First-principles data

Rh₂CoSi₄ (space group Pnma) by DFT (PBE) => maximum spin magnetic moment on a single atom 0.000 μ_B
ScBi2AlO6 (space group R3) by MACE-MPA-0 (machine-learned potential) (remark: doubtful: it relaxed to a cell whose proportions differ from the given one's by over 8%) => Hill-averaged shear modulus G_H 16.31 GPa, E_Hill 39.90 GPa, elastic tensor component C11 128.3 GPa, elastic tensor component C12 41.64 GPa, elastic tensor component C13 3.90 GPa, elastic tensor component C33 7.86 GPa
AlBN₂ (space group R3m), +1% equibiaxial strain in (0001) by DFT (PBEsol) => out-of-plane strain ε_⊥ for the (0001) orientation -0.298 %
wurtzite gallium mononitride, pressurized to 10 GPa by PET-OMat-S (machine-learned potential) => bulk modulus B_0 210 GPa [experimental value: GaN (wurtzite, P63mc): bulk modulus 187 GPa (high-pressure X-ray diffraction)]
SbB₅N₆ (space group P3m1) by DFT (PBE) => DOS within ~0.4 eV of E_F 0.051 states/eV per atom
GaAlSbBi (space group Pmm2) by DFT (PBE) => heat of formation -0.05 eV atom⁻¹
SnCd3Se2Te2 (space group C2/m), on the lattice of SnGe3Se2Te2 by DFT (PBEsol) => DOS within ~0.2 eV of E_F 0.140 states/eV per atom
ordered Sn₀.₂₅Ge₀.₃₇₅Si₀.₃₇₅ (space group Cm) by DFT (LDA) (remark: doubtful: it includes the strain energy of another functional's geometry) => heat of formation 0.09 eV atom⁻¹
indium monochloride (InCl) (space group Cmcm), +2.4% [010] uniaxial strain, lateral dimensions fixed by DFT (PBEsol) => average nearest-neighbor distance ⟨d_NN⟩ 2.844 angstrom, min. In–1NN distance 2.844 angstrom, longest In–neighbour distance in the first coordination sphere 3.440 angstrom
Ag₃Cu₃N₂ (space group P-4m2) by PBEsol+D3 (remark: doubtful) => effective mass of electrons 0.63 m₀
Pb2SiSe4 (space group P21/c), +3% uniaxial strain along [001] by MACE-MPA-0 (machine-learned potential) => E_strain 1.288 meV/atom, stress along the uniaxial loading direction (positive for tension) 0.440 GPa
C₂Si₃ (space group R3m) by DFT (PBE) => V/N 11.8 Å³ per atom
BaPbTiSnO6 (space group F-43m), +1.2% uniaxial strain along [001] by HSEsol => computed minimum direct band gap 4.189 eV
Cd4TeSe3 (space group P-43m), on the lattice of Hg4TeSe3 by DFT (PBEsol) => bulk modulus B_0 44 GPa
GeBi₂Se₂Te₂ (space group Imm2) by PET-OMAD-S (machine-learned potential) => lowest optical phonon frequency at Γ (imaginary shown as negative) -96.47 1/cm
AgAuSn (space group I4/mmm) by DFT (PBE) (remark: doubtful: it includes the strain energy of another functional's geometry) => heat of formation -0.09 eV atom⁻¹
Mo3WS6Se2 (space group P3m1) by PBE+D3(BJ) => V/N 17.9 Å³ per atom
ordered In₂S₂.₅Se₀.₅ (space group C2) by HSE06@PBE (remark: doubtful: the step to a band edge, which was taken from another method's bands, may not hold here) => computed minimum direct band gap 1.409 eV
α-trigermanium tetranitride, ε_biax = +4.5% in the (0001) plane, all other strains zero by PBE0 => computed band gap E_g 3.34 eV
ordered Y₃Sc₀.₅Ga₀.₅N₄ (space group C2/m), uniaxially strained by +1% along [001] by DFT (PBEsol) => computed band gap E_g 0.30 eV
ordered Ge₀.₉Si₀.₁ (space group R3m), -3.6% equibiaxial strain in (0001) by DFT (LDA) => V/N 20.3 Å³ per atom
LiNbO3-type zinc tin trioxide (space group R3c) by DFT (PBE) => heat of formation -1.39 eV atom⁻¹
cubic perovskite lanthanum aluminium oxide by PET-MAD-S 1.6 (machine-learned potential) => V/N 10.8 Å³ per atom [experimental value: volume 11.08 Å³/atom (diffraction)]
Zn₄InScO₇ (space group P6₃/mmc) by DFT (LDA) => computed band gap E_g 1.16 eV